{"formula": "NiSi", "sg": "Cmmm", "measured": "NiSi (Pnma): volume = 12.10 Å³/atom (diffraction)", "xc": "GGA-PBEsol", "volume per atom [Å³ per atom]": 11.1}
{"formula": "Pd₅AuSn₂", "sg": "Amm2", "case": "at a pressure of 12 GPa", "xc": "optB88-vdW", "volume per atom [Å³ per atom]": 15.9}